DFT results

Calculations on BaCr2O5 (No. 59) with PBEsol yield a ρ_calc of 4.846 g cm⁻³, an average distance from each atom to its closest neighbor of 1.851 Å, a unit-cell edge length a of 3.927 Å, a lattice constant b of 10.27 Å, a c-axis lattice parameter of 5.459 Å and an average distance from the Ba site to its 8 nearest neighbors of 2.785 Å.

With PBEsol, we obtain for Fe2Pt (No. 164) (under 10 GPa) a net spin moment of 1.99 Bohr magnetons per atom.

With r2SCAN, we obtain for C2Mn6O (No. 136) a mean density of states in a window of roughly ±0.4 eV centred on EF of 0.462 states/eV per atom, a spin polarisation near the Fermi level of -7.75 % and a maximum site-projected spin moment of 2.979 μ_B.

Calculations on Al3Rh2 (No. 164) with r2SCAN yield a formation energy of -0.89 eV per atom.

Calculations on VSn2S4Se2 (C2/m) with HSE06 yield a theoretical electronic band gap of 0.00 eV.

With MEAM (force field), we obtain for Ni7Pt (No. 65) (remark: without LO-TO splitting) a maximum zone-center phonon frequency (no LO-TO splitting) of 291 cm⁻¹.

Calculations on Ni3Cu2Ga (Cmmm) with HLE17 yield a mean density of states in a window of roughly ±0.2 eV centred on EF of 0.411 states/eV per atom.

Calculations on Nb2VPd12 (I4/m) with PBEsol yield a formation energy of -0.33 eV per atom.

Calculations on La3O6Y (No. 148) with vdW-DF (remark: doubtful) yield an orientationally averaged effective hole mass (harmonic average) of 2.012 m_e.

With PBEsol, we obtain for Ba3Sr5Ti8O24 (P4/mmm) (-1.5% biaxial strain in the (110) plane) a volume per atom of 11.8 A^3/atom.

Calculations on CeRbTe2 (No. 166) with r2SCAN yield a volume per atom of 40.3 A^3/atom. In the lab, CeRbTe2 (R-3m) shows a volume of 39.57 Å³/atom (diffraction).

Calculations on PdRu3Sc4 (No. 65) with GAM yield a volume per atom of 17.3 A^3/atom.